First-principles data

compound, symmetry, case, lab value, functional, remark, result
Rh₃Si₂, #164, +2% biaxial strain in the (0001) plane, -, WC, -, N(E) within ~0.2 eV of E_F 0.241 states/eV per atom
4H-Ag, -, started as P63/mmc, -, GGA-PBEsol, -, N(E) within ~0.2 eV of E_F 0.278 states/eV per atom
ReRu9, P-6m2, -1% biaxial strain in the (0001) plane, -, DFT-LDA, -, "N(E) within ~0.2 eV of E_F 0.770 states/eV per atom; energy relative to the unstrained structure 7.433 meV per atom; average in-plane normal stress (+ tensile, − compressive) -8.261 GPa"
Pb₃Si₅, #25, +2% biaxial strain in the (001) plane, -, r²SCAN, -, "N(E) within ~0.2 eV of E_F 0.192 states/eV per atom; average in-plane normal stress (+ tensile, − compressive) 1.607 GPa"
WCo₂, #227, -, -, DFT-LDA, -, N(E) within ~0.2 eV of E_F 1.619 states/eV per atom; maximum site-projected spin moment 0.001 μ_B
CrVSe₂Te₂, #187, +1.5% biaxial strain in the (0001) plane, -, GGA-PBE, -, N(E) within ~0.2 eV of E_F 0.588 states/eV per atom; spin polarisation in the vicinity of the Fermi level 45.75 %; maximum site-projected spin moment 2.535 μ_B
Ta₂Nb₂WSi₅, #166, -, -, PW91, -, N(E) within ~0.2 eV of E_F 0.626 states/eV per atom
CoPtNi₂Si₄, #6, +0.8% uniaxial strain along [100], -, GGA-PBE, -, N(E) within ~0.2 eV of E_F 0.284 states/eV per atom; energy relative to the unstrained structure 0.377 meV per atom; longitudinal stress in uniaxial tension (+) or compression (−) 1.078 GPa
SnSi2Ge3, P3m1, "+2% uniaxial strain along [0001], other dimensions held", -, GGA-PBEsol, -, N(E) within ~0.2 eV of E_F 0.073 states/eV per atom; energy relative to the unstrained structure 4.071 meV per atom; longitudinal stress in uniaxial tension (+) or compression (−) 2.684 GPa
ZrVSi₂, #26, -, -, GGA-PBE, -, N(E) within ~0.2 eV of E_F 0.669 states/eV per atom
In₂Al₂NSb₃, #25, -, -, vdW-DF-C09, -, N(E) within ~0.2 eV of E_F 0.213 states/eV per atom
TaWRh3Cu, R3m, on the lattice of TaWCo3Cu, -, GGA-PBEsol, -, N(E) within ~0.2 eV of E_F 0.856 states/eV per atom
Ni, -, -, "shear modulus = 75.8 GPa (polycrystal, 293 K, soft), Young's modulus = 210 GPa (approximate), C11 = 254 GPa (single crystal, mean of published measurements)", GGA-PBEsol, -, N(E) within ~0.2 eV of E_F 1.631 states/eV per atom; Fermi velocity averaged over the Fermi surface 2.919 10⁵ m/s; spin polarisation in the vicinity of the Fermi level -79.28 %; G_H 110.8 GPa; Young's modulus E in the Hill approximation 286.0 GPa; elastic constant C11 318.8 GPa
TiW₄Ru₅, #123, -, -, r²SCAN, -, N(E) within ~0.2 eV of E_F 0.814 states/eV per atom
BaLu₂Ti, #187, -, -, rSCAN, -, N(E) within ~0.2 eV of E_F 1.044 states/eV per atom; Fermi velocity averaged over the Fermi surface 3.002 10⁵ m/s
Ge2As2STe4, Cm, on the lattice of Ge2In2STe4, -, GGA-PBEsol, -, N(E) within ~0.2 eV of E_F 0.330 states/eV per atom
TiMnSi₂, #4, -0.5% uniaxial strain along [001], -, GGA-PBEsol, -, N(E) within ~0.2 eV of E_F 0.640 states/eV per atom; spin polarisation in the vicinity of the Fermi level 4.57 %; maximum site-projected spin moment 0.579 μ_B; energy relative to the unstrained structure 0.213 meV per atom; longitudinal stress in uniaxial tension (+) or compression (−) -1.005 GPa
PtCu₂, #164, on the lattice of PtNi2, -, GGA-PBE, -, N(E) within ~0.2 eV of E_F 0.331 states/eV per atom; Fermi velocity averaged over the Fermi surface 8.727 10⁵ m/s
Rb2IrF6, P-3m1, -, -, GGA-PBEsol, -, N(E) within ~0.2 eV of E_F 0.808 states/eV per atom; spin polarisation in the vicinity of the Fermi level -98.99 %; maximum site-projected spin moment 0.687 μ_B
B₂NAs, #160, -, -, GGA-PBEsol, -, N(E) within ~0.2 eV of E_F 0.037 states/eV per atom
HfCrN2, P4/mmm, -, -, GGA-PBEsol, -, N(E) within ~0.2 eV of E_F 0.352 states/eV per atom; Fermi velocity averaged over the Fermi surface 5.726 10⁵ m/s; spin polarisation in the vicinity of the Fermi level 25.73 %; maximum site-projected spin moment 2.468 μ_B
Fe₂PtNi, #47, on the lattice of Ru2PtNi, -, GGA-PBEsol, -, N(E) within ~0.2 eV of E_F 0.682 states/eV per atom; Fermi velocity averaged over the Fermi surface 4.054 10⁵ m/s; spin polarisation in the vicinity of the Fermi level -49.96 %; maximum site-projected spin moment 2.800 μ_B
Sr2TiMnSe6, Fm-3m, -, -, revPBE, -, N(E) within ~0.2 eV of E_F 0.458 states/eV per atom; spin polarisation in the vicinity of the Fermi level 24.57 %; maximum site-projected spin moment 3.018 μ_B
CuZr, #8, +3% biaxial strain in the (010) plane, -, GGA-PBEsol, -, "N(E) within ~0.2 eV of E_F 1.027 states/eV per atom; energy relative to the unstrained structure 15.26 meV per atom; average in-plane normal stress (+ tensile, − compressive) 4.444 GPa"
NbTaS2Se2, P3m1, -3% biaxial strain in the (0001) plane, -, GGA-PBE, -, N(E) within ~0.2 eV of E_F 0.830 states/eV per atom
Sn₂GeTe₄Se₂, -, freestanding sheet, -, r²SCAN, -, N(E) within ~0.2 eV of E_F 0.331 states/eV per atom
IrNi₂Si₆, #139, -, -, GGA-PBE, -, N(E) within ~0.2 eV of E_F 0.179 states/eV per atom
HfMoCN, P3m1, -, -, rSCAN, -, N(E) within ~0.2 eV of E_F 0.350 states/eV per atom; Fermi velocity averaged over the Fermi surface 3.631 10⁵ m/s
PtCuAsS₂, #36, -, -, r²SCAN, doubtful, N(E) within ~0.2 eV of E_F 0.066 states/eV per atom
LiTlZn₂H₆, #123, at 5 GPa, -, GGA-PBEsol, -, N(E) within ~0.2 eV of E_F 0.076 states/eV per atom
SiTeH₂, #123, -, -, WC, -, N(E) within ~0.2 eV of E_F 0.339 states/eV per atom
Ru₂NiSi₆, #139, -, -, LAK, -, N(E) within ~0.2 eV of E_F 0.450 states/eV per atom